Calculated properties

crystal & symmetry & case & method & result & measured \\
\hline
Zr2Ni4GaSb & P-3m1 & +1% uniaxial strain along [1-100] & MACE-MPA-0 (machine-learned potential) & average volume per atom 15.4 Å^3/atom & - \\
hexagonal K$_{4}$Na$_{2}$PBi & P$\bar{6}$m2 & - & PET-MAD-S 1.6 (machine-learned potential) & polycrystalline shear modulus in the Voigt-Reuss-Hill approximation 9.72 GPa; Young's modulus E in the Hill approximation 23.98 GPa; elastic stiffness coefficient c$_{11}$ 30.27 GPa; elastic stiffness coefficient c$_{12}$ 10.80 GPa; elastic stiffness coefficient c$_{13}$ 7.11 GPa; elastic stiffness coefficient c$_{33}$ 25.47 GPa & - \\
orthorhombic bismuth tungsten oxide Bi$_{2}$WO$_{6}$ & Aea2 & +1% (100) biaxial strain & DFT-HSE06 & average volume per atom 14.3 Å^3/atom & unstrained Bi2WO6 (Pca21): volume = 13.55 Å³/atom (diffraction) \\
hexagonal YPt$_{2}$Sn intermetallic & P6$_{3}$/mmc & uniaxial strain ∥ [1$\bar{1}$00]: +3% & PET-OMAD-S (machine-learned potential) & strain energy per atom 7.246 meV atom⁻¹; axial stress under uniaxial loading (tensile positive) 3.700 GPa & - \\